First-principles data

1. lonsdaleite silicon, (10-10) face, 13.3 Å film, hydrogen-capped: BLYP calculated bandgap 0.90 eV; vs experiment: bulk Si (4-layer polytype, P63/mmc): band gap = 1.2 eV (optical transmission)
2. InK6As3 (space group #11): HSE06@PBE calculated bandgap 0.90 eV
3. iron palladium (FePd) (space group #166): AM05 calculated bandgap 0.00 eV
4. CdPt5P (space group #123): PBE calculated bandgap 0.00 eV
5. wurtzite SiGe, (10-10) face, 16.9 Å film, hydrogen-capped: GLLB-SC calculated bandgap 1.06 eV; vs experiment: Si0.5Ge0.5 (alloy, amorphous): optical gap = 1.43 eV (film, hydrogenated a-Si,Ge:H, about 50 at.% Ge, magnetron sputtered, Tauc plot)
6. potassium hydrosulfide (KHS) (space group #11), (110) face, 9.5 Å film: r2SCAN calculated bandgap 3.87 eV
7. Sc2YN3, slab model of the (110) surface, about 9 Å thick ({100} on the underlying cubic axes), with Ga for the outermost Y: PBEsol calculated bandgap 0.32 eV
8. HAlS2, 2D slab: HSE06@PBE calculated bandgap 2.90 eV
9. W2Ta (space group P-3m1), (10-10) surface, 11.8 Å film: WC calculated bandgap 0.00 eV
10. CdMg2Cu3P4 (space group #111): LDA calculated bandgap 0.00 eV
11. aluminum nitride (AlN), 2D slab: HSE06 calculated bandgap 4.06 eV
12. AlGa2AsSb2 (space group #156): HSEsol (remark: doubtful: the run may have ended in a false, metastable or unconverged electronic or spin state) calculated bandgap 0.00 eV